CeIrAl4Si2 (P4/mmm): theory against experiment

Lattice constant a
- calculated, PBEsol: 4.219 Å
- expt.: 4.236 Å (tetragonal, EuIrAl4Si2-type, powder XRD)
- expt.: 4.23 Å (tetragonal KCu4S3 type, 30 K, neutron powder diffraction)

Lattice constant c
- calculated, PBEsol: 7.883 Å
- expt.: 8.035 Å (single crystal, 295 K, single-crystal X-ray diffraction)
- expt.: 8.043 Å (tetragonal, EuIrAl4Si2-type, powder XRD)
- expt.: 8.01 Å (tetragonal KCu4S3 type, 30 K, neutron powder diffraction)

Band gap
- calculated, PBEsol: 0.00 eV
- calculated, mBEEF: 0.00 eV
- calculated, LDA: 0.00 eV
- calculated, PBE: 0.00 eV
- calculated, r²SCAN: 0.00 eV
- calculated, PBEsol+SOC: 0.00 eV
- calculated, rVV10: 0.00 eV
- expt.: 0 eV (a metal, no gap)